Calculated properties

crystal  space group  system  method  remark  result  observed
NiO  Fm-3m  -  GGA-PBE  -  cell length a 4.215 Å; theoretical density 6.625 g/cc; ⟨dNN⟩ 2.107 Å; average distance d_avg from Ni to the 6 nearest atoms 2.107 Å  a = 4.168 Å (face-centred cubic), density 6.809 g/cm³ (bunsenite, X-ray density)
HfZrSn2Se8 (hafnium zirconium tin selenide)  -  2D sheet  r²SCAN  -  ΔHf -0.93 eV per atom  -
Zr3W2Si3 (zirconium tungsten silicide)  P63/mcm  neutral W antisite on the Zr site (W_Zr), 32-atom cell  GGA-PBEsol  -  DOS within ~0.4 eV of EF 0.580 states/eV per atom  -
Ag2S (silver sulfide)  Cmcm  neutral Ag antisite on the S site (Ag_S), under -1% of biaxial strain in the (001) plane, 24-atom cell, S-rich  GGA-PBEsol  -  E_form 1.31 eV  -
F4 Nb1 S2 Ta1  P4/mmm  neutral Nb-site vacancy (V_Nb), 32-atom cell, from the pure elements  GGA-PBEsol  -  E_form 1.90 eV  -
rutile TiO2  P42/mnm  F incorporated on the O sublattice (F_O), 1 in 16  r²SCAN  -  cell length a 4.618 Å; c-axis lattice parameter 2.962 Å; average distance from the dopant site to its 3 nearest neighbors 2.144 Å; relative change in volume per atom 1.199 %  -
Ir-Co-Cu-Al compound IrCoCu2Al4  Cmm2  neutral Co-site vacancy (V_Co), 32-atom cell  GGA-PBE  -  average outward relaxation of the first-neighbor shell around the defect 0.017 Å; displacement d_max of the most displaced host atom 0.095 Å  -
C1 Ge2 Si3(100) slab  I-4m2  7.2 Å film  PET-OMat-S (machine-learned potential)  -  surface energy σ 0.96 J/m2  -
Re3MoO12 (rhenium molybdenum oxide)  P4/mmm  neutral O-site vacancy (V_O) (site 4 of 4), 32-atom cell, from the pure elements  r²SCAN  doubtful  E_form 3.84 eV  -
Re1 S3 Se1 Sn1  P3m1  W incorporated on the Sn sublattice (W_Sn), 1 in 4  DFT-LDA  -  DOS within ~0.4 eV of EF 0.480 states/eV per atom  -
MgZnO2  P4/mmm  N substituting for O (next to 4 Mg and 2 Zn), 1 in 16  PW91  doubtful: the moment doesn't fit the electron count, so bands are partly filled on this k-mesh  calculated widest DOS gap near the Fermi level EF 1.265 eV; calculated gap between the highest occupied and lowest unoccupied levels 0.000 eV  Mg0.5Zn0.5O (alloy): band gap 4.5 eV (film)
C1 Hf1 N2 Ti2  I4/mmm  -  PET-OMAD-S (machine-learned potential)  -  ΔHf -1.60 eV per atom  -
Sn2Hf3GeSi2O16  Pmm2  -  GGA-PBEsol  -  ΔHf -2.61 eV per atom  -
ZrTiSi2 (zirconium titanium silicide)  Pmn21  -  GGA-PBE  doubtful: it includes the strain energy of another functional's geometry  ΔHf -0.83 eV per atom  -
S2 Se2 Sn1 Zr1  Pm  2D sheet, 1 layer  PBE+D3(BJ)  -  ⟨dNN⟩ 2.595 Å; vertical distance between the top and bottom atoms 3.231 Å; cell length a 3.695 Å; lattice constant b 6.544 Å  -
TiIrO4 (titanium iridium oxide)  Cmmm  -  SevenNet-l3i5 (machine-learned potential)  -  VRH shear modulus G 77.47 GPa; modulus of elasticity (Hill average) 209.2 GPa  -
Mo1 O2 S2 W1  P-6m2  In incorporated on the Mo sublattice (In_Mo), under -1% of biaxial strain in the (0001) plane (on the ordered crystal's own axes), 1 in 4  PBE+D3(BJ)  -  cell length a 2.939 Å; c-axis lattice parameter 11.20 Å; average distance from the dopant site to its 6 nearest neighbors 2.195 Å; relative change in volume per atom -0.897 %  -
Ge2 Si2 Ti1 V1(110) slab  F222  8.2 Å film  GGA-PBEsol  -  ⟨dNN⟩ 2.486 Å; geometric slab thickness excluding atomic radii 7.506 Å; minimum atomic pair distance r_min 2.398 Å  -
theta-Al2Cu  I4/mcm  -  WC  -  DOS within ~0.2 eV of EF 0.338 states/eV per atom  -
rhombohedral LaAlO3  -  Cd incorporated on the Al sublattice (Cd_Al), 1 in 8  HSE  -  calculated widest DOS gap near the Fermi level EF 5.323 eV; calculated gap between the highest occupied and lowest unoccupied levels 0.000 eV; total spin moment per cell 1 Bohr magnetons; largest on-site spin moment 0.100 Bohr magnetons  undoped LaAlO3 (perovskite, R-3c): band gap 5.6 eV
InN (indium nitride)  -  (10-10) facet, 9.2 Å film  GGA-PBE  -  calculated VBM–CBM gap 0.46 eV  bulk InN (P63mc): band gap 0.7 eV (300 K, direct)
In2AlSb3 (indium aluminum antimonide)  P3m1  -  GGA-PBE  -  cell length a 4.595 Å; c-axis lattice parameter 22.55 Å  -
LiSn2As2 (lithium tin arsenide)  R-3m  (11-20) facet, 4.0 Å film  r²SCAN  -  DOS within ~0.2 eV of EF 0.246 states/eV per atom  -
TiNiGe2 (titanium nickel germanide)  Pmn21  (100) facet, 5.8 Å film  PET-OMat-S (machine-learned potential)  -  surface energy σ 1.09 J/m2  -
Tl6TeO6  R-3  (0001) surface, 11.2 Å film  WC  doubtful: it includes the strain energy of another functional's geometry  surface energy σ 0.29 J/m2  -
C1 N2 Nb2 W1  P3m1  S incorporated on the N sublattice (S_N) (next to 6 Nb), 1 in 8  GGA-PBE  -  DOS within ~0.4 eV of EF 0.145 states/eV per atom  -
S1 Se3 W2  P3m1  Br incorporated on the Se sublattice (Br_Se) (site 1 of 3), 1 in 12  HSE  doubtful: the moment doesn't fit the electron count, so bands are partly filled on this k-mesh  calculated widest DOS gap near the Fermi level EF 0.811 eV; calculated gap between the highest occupied and lowest unoccupied levels 0.000 eV; total spin moment per cell 0.500 Bohr magnetons; largest on-site spin moment 0.087 Bohr magnetons  -
Cu  -  -  DFT-LDA  -  DOS within ~0.4 eV of EF 0.283 states/eV per atom  -
perovskite-type LaRh3B  -  -  r²SCAN  -  cell length a 4.258 Å  a = 4.252 Å (cubic perovskite, 300 K, powder XRD)
Mg-Cu-Ag compound Mg3Cu3Ag2  C222  -  GGA-PBEsol  -  ΔHf -0.06 eV per atom  -
Li2AgAl3O6  C2/m  neutral O vacancy (site 3 of 3), 36-atom cell, from the pure elements  GGA-PBE  -  E_form 6.54 eV  -
Ga2 S1 Se1  C2/m  2D sheet, 1 layer  rev-vdW-DF2  -  calculated VBM–CBM gap 2.03 eV  -